crystal	symmetry	case	method	remark	result	measured
NiMn3Lu2Ge4	C222, No. 21	-	DFT (PBEsol)	-	heat of formation -0.5 eV atom⁻¹	-
SnCr2	I4/mmm, No. 139	-	RPA@r2SCAN	doubtful: it includes the strain energy of another functional's geometry	heat of formation 0.2 eV atom⁻¹	-
PbGa2MgN4	I-42m, No. 121	-	DFT (PBEsol)	-	lowest zone-center optical phonon frequency (negative if imaginary) 134.6 cm-1	-
Ta2ZrTiSi2	I4mm, No. 107	-	r2SCAN+SOC	-	calculated electronic band gap 0.0 eV	-
Fe4ZrSi3	P4/mmm	-	SevenNet-0 (machine-learned potential)	-	V/N 12 Å³ per atom	-
Nb2SiC	P63/mmc, No. 194	-	DFT (PBEsol)	-	heat of formation -0.7 eV atom⁻¹	-
OsThH6	R-3m, No. 166	-	MACE-MPA-0 (machine-learned potential)	-	V/N 9 Å³ per atom	-
zinc-blende gallium monoarsenide	F-43m, No. 216	-	DFT (PBEsol)	without LO-TO splitting	ω_max(Γ) 264 cm-1	highest zone-centre phonon 269.1 cm⁻¹ (polycrystal, 295 K, micro-Raman)
chalcopyrite cadmium silicon diphosphide	-	-	r2SCAN+D3(BJ)-ATM	-	εs 12	-
yttrium oxyorthogermanate	Cmc21, No. 36	ε_biax = +1% in the (001) plane	r2SCAN meta-GGA	-	largest Y–ligand distance in the first coordination shell 2.458 Å; relative change in the (001) interplanar spacing -0.478 %	-
Cu2BeGeSe3S	Cm, No. 8	-	DFT (PBEsol)	-	V/N 19 Å³ per atom	-
TiZrHfS6	P312, No. 149	-	optB88-vdW	-	heat of formation -1.8 eV atom⁻¹	-